formula	symmetry	system	theory	remark	result	experiment
hexagonal close-packed titanium	-	-	r2SCAN+rVV10	-	density of states within about 0.2 eV of the Fermi level 0.892 states/eV per atom; mean Fermi velocity 3.186 10⁵ m/s	-
Sb2I2F11	C2	-	rev-vdW-DF2	-	density of states within about 0.4 eV of the Fermi level 0.185 states/eV per atom	-
Ge4ScBi3Te10	Pm	-	PET-OMAD-S (machine-learned potential)	-	volume 30.5 Å³ per atom	-
FeNiGe2O6	R-3	-	RPBE	not the ground state; doubtful: it includes the strain energy of another functional's geometry	formation energy -1.10 eV per atom	-
GaSb (gallium antimonide)	Cmcm	-	DFT (PBE)	doubtful: it includes the strain energy of another functional's geometry	formation energy 0.02 eV per atom	GaSb (zincblende, F-43m): formation enthalpy = -44 kJ/mol (298 K)
ZrSn3S8 (zirconium tin sulfide)	R-3m	uniaxial strain ε = -2% along [0001]	DFT (PBE)	-	theoretical smallest direct gap 0.708 eV	-
ordered Zr0.25Ti0.75O2	P2/m	-	DFT-LDA	-	volume 10.7 Å³ per atom	-
Ba2PbO4 (barium orthoplumbate)	Pbam	keeping the Sr2PbO4 lattice	DFT (PBEsol)	-	theoretical band gap 1.29 eV	unstrained Ba2PbO4 (tetragonal, I4/mmm): band gap = 1.7 eV (powder)
Ag-Al compound AgAl	R-3m	(0001)-plane biaxial strain: +2.4%, cell clamped out of plane	PET-OMAD-S (machine-learned potential)	-	energy relative to the unstrained cell 13.90 meV/atom; mean in-plane stress, positive in tension 4.963 GPa	-
MgZn6O7	C2/m	+2.4% uniaxial strain along [010], other dimensions held	DFT (PBEsol)	-	electron effective mass 0.19 electron masses	-
ordered MgSn0.5Ge0.5O3	R3	+6.75% [1-100]/[0001] shear strain	DFT-LDA	-	theoretical smallest direct gap 3.475 eV	-
diamond cubic tin	-	-	SevenNet-0 (machine-learned potential)	without LO-TO splitting	highest zone-center phonon 155 cm⁻¹	Sn (diamond cubic (alpha-Sn), Fd-3m): highest zone-centre phonon = 198 cm⁻¹ (film, 300 K, Raman spectroscopy)